Computed values

- tetragonal RuIrTiGe (I-4m2): r2SCAN (remark: without LO-TO splitting) highest zone-center phonon frequency 262 cm-1
- orthorhombic tin(II) oxide (SnO) (Pmn21): rVV10 calculated smallest direct gap 2.035 eV; vs observed: SnO (P4/nmm): smallest direct gap = 2.5 eV
- orthorhombic BaSi2 (Pnma), -0.8% biaxial strain in the (010) plane: GW (G0W0 from r2SCAN) calculated smallest direct gap 1.492 eV; vs observed: BaSi2 (Pnma): smallest direct gap = 1.39 eV (film, 500 nm, 295 K, direct absorption edge from photocurrent spectrum)
- rhombohedral CdThNAs (R-3m): revPBE0+SOC elastic constant C33 144.9 GPa, elastic constant C44 52.51 GPa, Poisson's ratio (Hill average) 0.265, longitudinal speed of sound in a polycrystal 4.257 km/s, transverse speed of sound in a polycrystal 2.407 km/s, elastic Debye temperature 288.6 K
- B2NP (P-4m2), -2% uniaxial strain along [001]: r2SCAN energy relative to the unstrained cell 5.341 meV/atom, uniaxial stress, positive in tension -9.514 GPa
- tetragonal Al2AgKS4 (I-42m): LDA formation energy -1.0 eV/atom
- cubic Si3As4 (P-43m): rev-vdW-DF2 volume 22 Å³/atom
- cubic HgV3 (Pm-3n): SevenNet-0 (machine-learned potential) shear modulus (Hill average) 25.72 GPa, Young's modulus (Hill average) 73.34 GPa, elastic constant C11 237.6 GPa, elastic constant C12 128.6 GPa, elastic constant C44 14.73 GPa, Poisson's ratio (Hill average) 0.426